Simulation summary

ThSb2 (P4/nmm, tetragonal); r2SCAN (remark: without LO-TO splitting); highest optical phonon frequency at Γ: 138 cm^-1
rock-salt InP (Fm-3m); PBE (remark: without LO-TO splitting); highest optical phonon frequency at Γ: 144 cm^-1 [measured: InP (zinc blende, F-43m): highest zone-centre phonon 302 cm⁻¹ (confocal micro-Raman)]
C, sheet; PBEsol (remark: without LO-TO splitting); highest optical phonon frequency at Γ: 1589 cm^-1
1T-HfSe2; rev-vdW-DF2 (remark: without LO-TO splitting); highest optical phonon frequency at Γ: 215 cm^-1